Computed values

Q: What does HSE06 give for Al2GaSb3 [No. 9]?
A: The calculated smallest direct gap is 1.560 eV.

Q: What does PBEsol+DMFT give for beta-CrRbCl3 (remark: not the ground state)?
A: The largest lasting moment of a d shell in the paramagnet is 3.944 μB and the largest instantaneous moment of a d shell is 3.997 μB.

Q: What does MACE-MPA-0+D3(BJ) (machine-learned potential) give for LuHOSe [P21/m]?
A: The shear modulus (Hill average) is 28.09 GPa, the Young's modulus (Hill average) is 73.69 GPa, the Poisson's ratio (Hill average) is 0.311, the longitudinal speed of sound in a polycrystal is 3.740 km/s, the transverse speed of sound in a polycrystal is 1.958 km/s and the elastic Debye temperature is 262.4 K.

Task: estimate the PET-OMat-S (machine-learned potential) result for Cs2As2P [No. 69].
Answer: bulk modulus 13 GPa

Q: What does HSEsol give for the (11-20) Sc2Te3 surface [No. 148] (film thickness 3.5 Å)?
A: The electron affinity is 3.9 eV.

Task: estimate the HSE06 result for P substituting for N (PN) (3-fold site) in Hf3N2O3 [No. 36] (sublattice concentration 1/8) (remark: doubtful: it includes the strain energy of another functional's geometry).
Answer: substitution energy 2.9 eV

Q: What does HSE06 give for W substituting for V in Ta6VRu [I4/mmm] (1 in 4)?
A: The substitution energy is -0.2 eV.

Task: estimate the r2SCAN result for B substituting for Zn in chalcopyrite ZnGeP2 [I-42d] (1 in 10).
Answer: lattice constant a 5.390 Å, lattice constant c 10.72 Å, mean distance from the doped site to its 4 nearest neighbours 2.054 Å and change in volume per atom -2.171 %

Q: What does HISS give for the (10-11) surface of Nb6Cr7 [R-3m] (4.2 Å film) (remark: doubtful: it includes the strain energy of another functional's geometry)?
A: The surface energy is 2.9 J/m2.

Q: What does PBEsol give for Cd substituting for Ga in InGa2Al2P5 [I-4m2] (1 in 6)?
A: The substitution energy is 1.5 eV.

Task: estimate the PBEsol result for VTaNa2Se4 [No. 187].
Answer: elastic constant C33 117.5 GPa, elastic constant C44 36.79 GPa, Poisson's ratio (Hill average) 0.235, longitudinal speed of sound in a polycrystal 4.432 km/s, transverse speed of sound in a polycrystal 2.608 km/s and elastic Debye temperature 321.5 K

Q: What does PBEsol give for Hg2ZnMgSTe3 [No. 6]?
A: The density is 6.289 g/cm³, the mean distance to the nearest neighbour is 2.584 Å, the lattice constant a is 7.506 Å, the lattice constant b is 4.414 Å, the lattice constant c is 7.597 Å and the β of the conventional cell is 108.2 °.

Task: estimate the MACE-MPA-0 (machine-learned potential) result for LiGaO2 [R3m].
Answer: volume 11 Å³/atom
In experiments on LiGaO2 (Pna21), the volume is 10.75 Å³/atom (diffraction).

Task: estimate the PBEsol result for the neutral U vacancy (VU) in α-UH2O4 (56-atom supercell, referenced to the pure elements).
Answer: formation energy 14.8 eV

Task: estimate the PBEsol result for InAl3Ge4O14 [No. 166].
Answer: mean electron effective mass 0.25 m_e

Q: What does PET-OMat-S (machine-learned potential) give for Fe9Al7In5 [P1]?
A: The formation energy is -0.1 eV/atom.

Q: What does r2SCAN give for AlLaLi2O4 [No. 121]?
A: The lattice constant a is 5.196 Å and the lattice constant c is 6.658 Å.

Q: What does PBEsol+DMFT give for the (110) ZnIrMnTi surface [No. 216] (film thickness 4.2 Å)?
A: The calculated band gap is 0.0 eV.

Task: estimate the mBEEF result for Sn6Rh6SbS5 [No. 1] (closely spaced dopants) (remark: doubtful: it includes the strain energy of another functional's geometry).
Answer: interaction energy of the pair (negative for attraction) -0.258 eV

Task: estimate the HSE06 result for Sc substituting for Sr (ScSr) in WZnSr2O6 [No. 87] (sublattice concentration 1/6) (remark: doubtful: the cell's symmetry or starting geometry may have kept it from a lower structure).
Answer: calculated widest gap near the Fermi level 3.637 eV

Q: What does HISS give for an atomically thin sheet of TeSe2?
A: The ionization energy is 6.2 eV.

Q: What does r2SCAN+SOC give for N substituting for C (NC) in TaTi3C2 [No. 194] (sublattice concentration 1/16)?
A: The density of states within about 0.4 eV of the Fermi level is 0.587 states/eV per atom.

Q: What does LMBJ give for Pb substituting for Sn (5-fold site) in Sr4Sn4O11 [Pm] (25% Pb)?
A: The calculated widest gap near the Fermi level is 1.471 eV and the calculated gap between filled and empty levels is 1.471 eV.

Q: What does r2SCAN give for the (110) Ga4AgCa surface [No. 12] (film thickness 10.2 Å)?
A: The work function is 4.1 eV.